DFT results

When HfFeSi (Pnma) is calculated with DFT-PBEsol, the magnetization M is 0.00 μB/atom.
We ran G0W0 from r²SCAN on CsSrF3 (Pm-3m) and found that its smallest direct energy gap from single-shot GW with r²SCAN orbitals and eigenvalues is 10.53 eV and its r2SCAN-based G0W0 direct–fundamental gap difference is 0.03 eV.
When Ti2GeC MAX phase is calculated with DFT-PBEsol, the calculated density is 5.76 g cm⁻³ and the N(E_F) is 0.40 per eV per atom. Experimentally, it has a density of 5.68 g/cm³ (theoretical density from lattice parameters).
When KH2BrCl2 (Imm2) is calculated with DFT-HSE06, the calculated minimum direct band gap is 6.29 eV.
We ran DFT-HSE06 on RbHgCl2 (Cmmm) and found that its calculated electronic band gap is 2.95 eV.
When Ba6ZnSn3Nb2O18 (I4/mmm) (carriers: holes) is calculated with DFT-HSE06, the HSE06 hole effective mass along the lightest direction is 0.47 m₀, the m*_DOS,h (HSE06) is 1.36 m₀, the assured hole DOS mass m_dh calculated with the HSE06 hybrid functional is 1.36 m₀, the valence band complexity factor N_v*K* from HSE06 is 2.7, the assured p-type complexity factor at the HSE06 level is 2.7 and the smallest HSE06-calculated vertical energy distance from the hole band to the next band near the VB edge is 0.53 eV.
When AuPH2 (I-42d) is calculated with r²SCAN+rVV10, the calculated density is 4.92 g cm⁻³, the energy above the convex hull of competing phases is 50 meV per atom and the cohesion energy is 3.02 eV per atom.
When TiOF2 (Cc) is calculated with DFT-r2SCAN, the optical permittivity ε_opt is 3.80.
When TlIF (C2/m) is calculated with derived from perturbation theory for the dielectric response (r²SCAN), the difference between the two highest principal refractive indices is 0.441.
We ran DFT-r2SCAN on NaLuGe (F-43m) and found that its formation energy is -0.40 eV per atom.
We ran r²SCAN+rVV10 on K2TeS2 (Imm2) and found that its V/N is 28.4 Å³ per atom.
When IrSbTe (P213) is calculated with r²SCAN with spin-orbit coupling, the proportion of conduction band edge spin polarization along one axis, r2SCAN meta-GGA is 33 %, the CB-edge spin splitting Δ_c from r2SCAN is 0.000 meV, the VBM spin splitting (r2SCAN) is 49 meV, the CBM Rashba splitting parameter calculated with r²SCAN is 0.06 eV Å and the valley splitting at the valence band maximum (r2SCAN) is 49 meV.
We ran DFT-r2SCAN on PaSb (R-3m) and found that its magnetization M is 0.00 μB/atom.
When YNb6Sn6 (P6/mmm) is calculated with DFT-r2SCAN, the formation energy is -0.36 eV per atom.
We ran DFT-r2SCAN on VBe4C3 (R-3m) and found that its calculated density is 3.52 g cm⁻³, its energy above the convex hull of competing phases is 37 meV per atom, its cohesion energy is 5.67 eV per atom and its N(E_F) is 0.15 per eV per atom.
When Sc3Be8P8 (P-3m1) is calculated with DFT-r2SCAN, the ρ_ph(300 K) along the best-conducting direction (r2SCAN) is 23.51 μΩ cm, the resistivity ratio of the least conductive to the most conductive direction at the r2SCAN level is 8.42, the r2SCAN electron-phonon resistivity at 77 K in the Ziman approximation is 2.14 μΩ cm, the relative temperature coefficient of the electron-phonon resistivity, d(ln ρ)/dT, at 300 K is 0.453 % per K, the r2SCAN Drude scattering time τ at 300 K is 21.1 fs and the Drude plasma frequency calculated with r2SCAN is 2.64 eV.
When PbSiTeO6 (P312) is calculated with a calculation of effective masses (r²SCAN on HSE06's structure, without spin-orbit coupling), the average hole effective mass (r2SCAN) is 0.70 m₀, the electron density-of-states effective mass is 0.51 m₀, the m*_e along the lightest axis is 0.45 m₀, the heaviest principal electron mass is 0.73 m₀, the splitting between the lowest and next conduction bands at the conduction band minimum is 2.46 eV and the hole DOS mass is 1.17 m₀.
When RbMo2SbO8 (P2/c) is calculated with DFT-r2SCAN, the magnetization M is 0.00 μB/atom.
We ran DFT-r2SCAN on Na2TeO3 (Cm) and found that its maximum electromechanical coupling coefficient k_t² is 41.0 %, its maximum longitudinal piezoelectric stress coefficient is 1.45 C/m2, its maximum e31,f is 1.48 C/m2, its (e31,f²/ε)_max is 15.7 GPa, its hydrostatic piezoelectric strain constant is 34.5 pC/N and its highest piezoelectric coupling k² for thickness-shear vibration is 65.5 %.
We ran HSE06+D3 on Sc3AsSe2I2 (Immm) and found that its calculated minimum direct band gap is 1.09 eV, its calculated density is 4.94 g cm⁻³ and its energy above the convex hull of competing phases is 24 meV per atom.
We ran r²SCAN, of the electrons alone on Na3As-type Na3Sb and found that its refr. index is 2.662 and its Δn is 0.026.
When NaBiO2 (C2/c) is calculated with r²SCAN+D3, the V/N is 15.1 Å³ per atom. Experimentally, it has a volume of 15.60 Å³/atom (diffraction).
When Au2SO4 (C222) is calculated with DFT-r2SCAN, the formation energy is -0.69 eV per atom.
When In2S3 (Imm2) (element: In) is calculated with PBEsol, harmonic, the lowest optical phonon frequency at Γ (PBEsol, negative if imaginary) is 39 cm^-1, the PBEsol wavenumber of the highest mode at q = 0 with no LO-TO correction is 347 cm^-1, the lowest cell-doubling zone-boundary phonon frequency from PBEsol (imaginary frequencies given as negative) is 21 cm^-1, the PBEsol frequency of the most unstable phonon mode (negative, or 0 if no mode is unstable) is 0 cm^-1, the ω_max (PBEsol phonons) is 371 cm^-1 and the average phonon frequency (PBEsol) is 187 cm^-1. Experiment gives In2S3 (beta, I41/amd) a highest zone-centre phonon of 368 cm⁻¹ (300 K, Raman).
We ran DFT-r2SCAN on CsSbAsF7 (P-1) and found that its calculated electronic band gap is 4.42 eV.
We ran DFT-r2SCAN on KMoSbO6 (Ima2) and found that its magnetization M is 0.00 μB/atom.
When K2ThO3 (C2/c) is calculated with DFT-r2SCAN, the frequency of the highest optical mode at q = 0 neglecting LO–TO splitting is 554 cm^-1, the phonon frequency ω of the strongest Raman-active mode with 120 < ω < 400 cm⁻¹ is 314 cm^-1, the absolute Raman efficiency of the dominant line in the 120–400 cm⁻¹ window is 26.5 10⁻⁹ per cm and steradian, the differential Raman cross-section per unit volume summed over all non-LO lines between 120 and 400 cm⁻¹ is 109.5 10⁻⁹ per cm and steradian and the Raman area ratio A_peak/A_total (strongest peak within 120–400 cm⁻¹ over full spectrum) is 22 %.
We ran DFT-HSE06 on CsNbWO6 (Cc) and found that its formation energy is -2.46 eV per atom.
We ran DFT-r2SCAN on Rb3MoN3 (Cmcm) and found that its V/N is 23.8 Å³ per atom.
When HfGeTe4 (Cmc21) is calculated with r²SCAN+D4, the calculated electronic band gap is 0.55 eV. In experiments on HfGeTe4 (Cmc21), the optical gap is 0.6 eV (assuming an indirect gap, at room temperature, from a Tauc plot of absorption).
When Li2PdCu2 (R-3m) is calculated with DFT-PBEsol, the V/N is 12.7 Å³ per atom.
We ran DFT-PBEsol on YRuAsO (P4/nmm) and found that its calculated electronic band gap is 0.00 eV.